DFT results

NbAu (Pmmn)
functional: DFT (r2SCAN)
magnetization M: 0.00 μB/atom

V$_{5}$Ge$_{2}$B (I4/mcm)
functional: DFT (r2SCAN)
maximum local magnetic moment: 0.38 μB
volume magnetization μ$_{0M}$: 0.00 T
magnitude of the spin polarisation of the Fermi-level density of states: 0.00 %
ferromagnetic stabilization energy relative to the lowest competing magnetic order: -6 meV per magnetic atom

MnTaO$_{4}$ (P$\bar{1}$)
functional: r²SCAN+U
theoretical density: 7.51 g cm⁻³
energy above the convex hull of competing phases: -4 meV per atom

Hf2TcZn (No. 225)
functional: DFT (r2SCAN)
atomic volume: 17.5 A^3/atom

Ga2SnGeSe6 (Fdd2), (111) surface
functional: r²SCAN+rVV10
remark: perhaps lowered by a distortion
surface energy per unit area: 0.41 J m⁻²

fcc Hg
functional: DFT (r2SCAN)
atomic volume: 27.6 A^3/atom
expt.: Hg (P21/c): volume 45.13 Å³/atom (diffraction)

Sm$_{3}$Co$_{2}$Ge$_{3}$(041) slab (Cmcm), NM calculation
functional: DFT-PBEsol
surface energy per unit area: 1.10 J m⁻²

Li$_{2}$CeN$_{2}$ (P$\bar{3}$m1)
functional: r²SCANh
calculated smallest direct gap: 2.53 eV
theoretical density: 5.07 g cm⁻³
energy above the convex hull of competing phases: -151 meV per atom

V$_{2}$Mn$_{4}$Al$_{3}$(10$\bar{1}$2) slab (P$\bar{3}$m1)
functional: DFT (r2SCAN)
surface energy per unit area: 1.99 J m⁻²

MgSiO$_{3}$ perovskite
functional: DD-r²SCANH
calculated band gap: 9.97 eV
expt.: MgSiO3 (enstatite, Pbca): band gap 8.8 eV (300 K, normal-incidence specular reflectance)

Cu$_{3}$PS$_{4}$ (Pmn2$_{1}$)
functional: hybrid DFT (HSE06)
calculated smallest direct gap: 2.35 eV

beta-VTeO4 (P21/c)
functional: r²SCAN+U
remark: the magnetic order is undecided
maximum local magnetic moment: 0.70 μB
volume magnetization μ$_{0M}$: 0.14 T
ferromagnetic stabilization energy relative to the lowest competing magnetic order: 0.0 meV per magnetic atom